DFT results

DFT-LDA predicts that ordered Mg0.5Zn0.5S0.25Te0.75 in Pmm2 ([100] axis strained uniaxially by +2%) has an energy relative to the unstrained structure of 1.828 meV per atom and an axial stress under uniaxial loading (tensile positive) of 1.066 GPa.
When MgO (Fm-3m) is measured, the thermal conductivity is 38 W/(m K) (polycrystal, 311 K, spectroscopically pure) and the thermal conductivity is 42 W/(m K) (298 K). GGA-PBEsol gives MgO in P3m1 a wavenumber of the lowest-lying optical phonon at the Brillouin zone centre (negative if imaginary) of 84.03 cm^-1, a direction-averaged lattice contribution to the thermal conductivity at 300 K of 66.59 W m⁻¹ K⁻¹, a phonon thermal conductivity perpendicular to the c-axis at 300 K of 74.74 W m⁻¹ K⁻¹ and an average κL at 300 K (isotopically pure) of 73.18 W m⁻¹ K⁻¹.
rVV10 gives ZrPtSe2Te2 in P3m1 a N(E) within ~0.2 eV of EF of 0.236 states/eV per atom.
rVV10 predicts that SnC2O4 in C2/c has a formation energy from the elements of -1.3 eV per atom.
In the lab, AlCuS2 (chalcopyrite, I-42d) shows a band gap of 3.5 eV. GW (G0W0@LDA) gives AlCuS2 in P63/mmc a calculated minimum vertical band gap of 2.611 eV.
HSE predicts that Ge2Nb4GaSiSb4 in I-42m has a formation energy from the elements of -0.5 eV per atom.
GGA-PBEsol predicts that ordered Mg0.5Zn0.5O in Pmn21 has a cell volume per atom of 12 Å³/atom.
GGA-PBEsol gives ordered Tl2Sb0.5P0.5Bi in I-4 (remark: without LO-TO splitting) an ω_max(Γ) of 254 cm^-1.
r²SCAN gives ordered Cs0.5Li0.5AgTe in P-3m1 a directional harmonic mean hole mass ⟨1/mh*⟩⁻¹ of 0.267 m_0.
GGA-PBEsol gives Be3N2 in P63/mmc ((0001) plane strained biaxially by +2.4%, remaining dimensions unchanged) a wavenumber of the lowest-lying optical phonon at the Brillouin zone centre (negative if imaginary) of 205.9 cm^-1.
Experimentally, unstrained NiSi2 (Fm-3m) has a volume of 13.17 Å³/atom (diffraction). BEEF-vdW predicts that CaF2-type NiSi2 ([110] axis strained uniaxially by +2%) has a cell volume per atom of 14 Å³/atom.
rVV10 gives Sn3SSe5 in P3m1 (remark: doubtful: the gap is so narrow that the bands may be inverted) an average electron effective mass of 0.27 m_0.